C in Fd-3m (-1.5% uniaxial strain along [110]) was studied in GFN1-xTB (tight binding), where its strain energy E<sub>s</sub> equals 4.809 meV per atom and its applied uniaxial stress (σ > 0 for tension) equals -18.64 GPa.
Within hybrid DFT (HSE06), AlSc<sub>3</sub>N<sub>4</sub> in Pm (-3% biaxial strain in the (010) plane) (remark: doubtful: it includes the strain energy of another functional's geometry) is found to have a strain energy E<sub>s</sub> of 8.983 meV per atom.
Sb<sub>2</sub>Te<sub>3</sub> in R-3m (-4.5% biaxial strain in the (0001) plane) was studied in PBE+D3(BJ), where its unit-cell parameter a equals 4.080 Å, its unit-cell parameter c equals 31.30 Å, its crystal density equals 6.916 g/cm³, its average distance from each atom to its closest neighbor equals 2.997 Å, its smallest first-neighbour distance of antimony equals 2.967 Å and its longest Sb–X distance (X = first-shell neighbor) equals 3.117 Å. In the lab, unstrained Sb2Te3 (rhombohedral layered tetradymite type, R-3m) shows a = 4.267, c = 30.468 Å (300 K, hexagonal setting, powder XRD). In the lab, unstrained Sb2Te3 (rhombohedral, R-3m) shows a density of 6.5 g/cm³.
Within PET-OMat-S (machine-learned potential), SnSi<sub>2</sub>C<sub>3</sub> in Cm (-1.5% biaxial strain in the (001) plane) is found to have a mean atomic volume of 12.0 Å³/atom.
AlGaN<sub>2</sub> in Pmn2<sub>1</sub> (-1.2% uniaxial strain along [100]) was studied in DFT (PBE), where its unit-cell parameter a equals 3.134 Å, its cell length b equals 5.515 Å, its unit-cell parameter c equals 5.146 Å, its crystal density equals 4.657 g/cm³, its average distance from each atom to its closest neighbor equals 1.911 Å and its smallest first-neighbour distance of aluminum equals 1.894 Å.
Zn4GeSiO8 in I-4 (+4.5% uniaxial strain along [100], other dimensions held) was studied in DFT (PBEsol), where its electron effective mass equals 0.28 m_0.
AlGaAsSb in P3m1 was studied in rSCAN, where its formation energy per atom equals -0.32 eV atom⁻¹.
Within SevenNet-0 (machine-learned potential), IrMo in R-3m (+4.5% biaxial strain in the (0001) plane) is found to have a mean atomic volume of 15.9 Å³/atom. Experiment gives unstrained IrMo (Pmma) a volume of 14.64 Å³/atom (diffraction).
CuY<sub>2</sub>O<sub>4</sub> in I4/mmm (at 4 GPa) was studied in DFT (PBE) (remark: doubtful), where its density of states N(E) averaged over approximately E<sub>F</sub> ± 0.2 eV equals 0.096 states/eV per atom.
Within DFT (PBE), LuYO<sub>3</sub> in R32 (-1% biaxial strain in the (11-20) plane) is found to have a calculated minimum direct energy gap of 4.256 eV.
Within DFT (PBE), wurtzite ZnTe is found to have a directional harmonic mean hole mass ⟨1/m<sub>h</sub>*⟩⁻¹ of 0.215 m_0. When ZnTe (F-43m) is measured, the hole mass is 0.68 m_e.
AlSc<sub>2</sub>YN<sub>4</sub> in C2/m was studied in DFT (PBEsol) (remark: doubtful: the gap is so narrow that the bands may be inverted), where its directional harmonic mean hole mass ⟨1/m<sub>h</sub>*⟩⁻¹ equals 0.394 m_0.
Within DFT (PBE), NaNO2 in Imm2 (+2% uniaxial strain along [010]) is found to have a strain energy E<sub>s</sub> of 0.706 meV per atom and an applied uniaxial stress (σ > 0 for tension) of 0.983 GPa.
Within DFT (PBE), galena (PbS) in Fm-3m (+4.5% uniaxial strain along [110], other dimensions held) is found to have a strain energy E<sub>s</sub> of 14.09 meV per atom and an applied uniaxial stress (σ > 0 for tension) of 3.608 GPa.
Within SevenNet-0 (machine-learned potential), trigonal Te (remark: doubtful: it relaxed to a cell whose proportions differ from the given one's by over 8%) is found to have a compression modulus of 50 GPa. When Te (P3221) is measured, the bulk modulus is 22 GPa (trigonal).
Within GLLB-SC, cristobalite-type GeO<sub>2</sub> in P4<sub>1</sub>2<sub>1</sub>2 (-0.8% biaxial strain in the (110) plane) is found to have a calculated minimum direct energy gap of 6.316 eV. In the lab, unstrained GeO2 (rutile, P42/mnm) shows a band gap of 4.6 eV.
Within RPBE, B2 CdCa in Pm-3m is found to have a formation energy per atom of -0.35 eV atom⁻¹.
Within DFT (r2SCAN), Fe3Co3Ni2 in Pmmm (remark: doubtful: it includes the strain energy of another functional's geometry) is found to have a formation energy per atom of -0.06 eV atom⁻¹.
A sheet of BiSbSTe2 was studied in DFT-LDA, where its unit-cell parameter a equals 4.123 Å, its average distance from each atom to its closest neighbor equals 2.887 Å and its distance between the outermost atomic planes equals 7.135 Å.
Within SevenNet-l3i5 (machine-learned potential), TiZrHfN<sub>3</sub> in I4mm (+0.75% biaxial strain in the (100) plane) is found to have a mean atomic volume of 11.4 Å³/atom.
Within DFT (PBE), CuRuMo<sub>2</sub> in P4mm (on the lattice of Ti2RuCu) is found to have a density of states N(E) averaged over approximately E<sub>F</sub> ± 0.2 eV of 1.043 states/eV per atom and an average Fermi velocity of 2.516 10⁵ m/s.
Within DFT (r2SCAN), Al<sub>2</sub>Zn<sub>3</sub>S<sub>6</sub> in R3 is found to have a mean atomic volume of 20.7 Å³/atom.
Within SevenNet-l3i5+D3(BJ) (machine-learned potential), GaInCu<sub>2</sub>O<sub>4</sub> in P-6m2 (-0.75% uniaxial strain along [0001]) is found to have a mean atomic volume of 12.4 Å³/atom.
Within PBE+D3(BJ), Mo<sub>4</sub>Se<sub>7</sub>Te in Pm (+4.5% biaxial strain in the (001) plane) (remark: doubtful: the gap is so narrow that the bands may be inverted) is found to have a directional harmonic mean hole mass ⟨1/m<sub>h</sub>*⟩⁻¹ of 0.741 m_0.